Mo3WS8, atomically thin sheet, ε_biax = +0.8% in plane | LDA | electron affinity 4.4 eV
trigonal Se [P3221], +2.25% shear deformation between [1-100] and [0001] | PBE+D3(BJ) | mean distance to the nearest neighbour 2.444 Å | shortest distance from Se to its first shell of neighbours 2.443 Å | longest distance from Se to its first shell of neighbours 2.446 Å
RuRhAl2 [Pm] | GGA-PBE | formation energy -0.9 eV per atom
W2MoReS8 [Cm], +1% biaxial strain in the (100) plane | PBE+D3(BJ) | longest distance from Mo to its first shell of neighbours 2.415 Å | strain normal to the (100) plane -0.433 %
PtNiGe [Pm], biaxial ε_∥ = -1.6%, (010) plane | GGA-PBE | volume 14 Å³ per atom
Ta6CN2 [P312] | r²SCAN (remark: doubtful: it includes the strain energy of another functional's geometry) | formation energy -0.9 eV per atom
NiFe [P4/mmm] | LDA | net magnetic moment 1.4 μB per atom [experimental value: NiFe (alloy, Fm-3m): saturation moment per atom 1.64 μB (magnetic induction)]
BAlP2 [R3m] | LDA | mean electron effective mass 0.32 electron masses
SmPd2Ga2 [I4/mmm] | GGA-PBE | density of states within about 0.2 eV of the Fermi level 1.990 states/eV per atom | spin polarisation near the Fermi level 68.23 % | largest spin moment on one atom 5.448 μB
wurtzite BeO [P63mc], under uniaxial strain of +3% in the [0001] direction | SevenNet-l3i5 (machine-learned potential) | energy relative to the unstrained cell 8.238 meV/atom | uniaxial stress, positive in tension 12.41 GPa
Sr2SnTiO6 [Pmm2] | SevenNet-l3i5 (machine-learned potential) (remark: without LO-TO splitting) | highest zone-center phonon frequency 733 cm⁻¹
WMo [Cmmm], +1.5% uniaxial strain along [001], other dimensions held | GGA-PBEsol (remark: without LO-TO splitting) | highest zone-center phonon frequency 239 cm⁻¹
AlBN2 [P-6m2], at a pressure of 4 GPa | LDA | volume 11 Å³ per atom
In2Ga2AlSb5 [R3m], +0.75% biaxial strain in the (0001) plane | GGA-PBE (remark: without LO-TO splitting) | highest zone-center phonon frequency 298 cm⁻¹
YIn2N3 [C2/c], biaxial ε_∥ = -1.5%, (001) plane | GLLB-SC | calculated smallest direct gap 2.102 eV
LaScTa2O8 [Cm], under uniaxial strain of -1% in the [100] direction | BLYP (remark: doubtful) | hole mass (harmonic mean over directions) 3.889 m_e